First-principles data

HSE03 run on Cd4ZnS4Te (space group Imm2), (100) surface, 8.3 Å film finished: EA = 3.87 eV
r²SCAN run on Ag2MgSc4Zn (space group R-3m, No. 166), lead incorporated on the magnesium sublattice (PbMg), 1 out of 4 finished: DOS within ~0.4 eV of EF = 0.854 states/eV per atom
LDA run on C3GeSn (space group Imm2, No. 44) finished: calculated bandgap energy = 0.00 eV
PBEsol run on AgPd2V (space group Cmmm, No. 65) finished: calculated bandgap energy = 0.00 eV
HSE06 run on La2O2Sb(101) slab (space group I4/mmm, No. 139), thickness t = 3.8 Å (remark: doubtful: the cells may differ in a second way, such as a distortion that only some of them made, so their differences needn't come from the stated change) finished: electron work function = 3.39 eV
EAM (force field) run on 4H-Ag (space group P6_3/mmc, No. 194) finished: volume = 17.2 Å^3/atom [measured: volume = 18.04 Å³/atom (diffraction)]
PBEsol run on AuNi2Zr2(101) slab (space group P4/mbm, No. 127), thickness t = 10.4 Å finished: surface energy σ = 2.10 J/m^2
LDA run on cubic BAs (space group F-43m), (110) surface, 22.0 Å film finished: ionization potential = 5.31 eV
r²SCAN+D3(BJ) run on Ga3Rh2Ru (space group P-3m1, No. 164) finished: DOS within ~0.4 eV of EF = 0.236 states/eV per atom
WC run on BaScSi(100) slab (space group P4/nmm, No. 129), thickness t = 4.8 Å finished: DOS within ~0.2 eV of EF = 1.704 states/eV per atom
HSE06 run on Mn2Se4Ti(010) slab (space group Cm, No. 8), thickness t = 7.0 Å finished: ionization potential = 5.75 eV
r²SCAN+SOC run on MoSc2Si2(100) slab (space group P4/mbm, No. 127), thickness t = 10.0 Å finished: DOS within ~0.2 eV of EF = 0.694 states/eV per atom